First-principles data

## HoAu2 in I4/mmm
PBE results
V/N: 21.0 Å³ per atom
lab value: volume = 20.15 Å³/atom (diffraction)

## Fe₄Sr₃O₇ in Cmmm
r²SCAN+U results
V/N: 13.9 Å³ per atom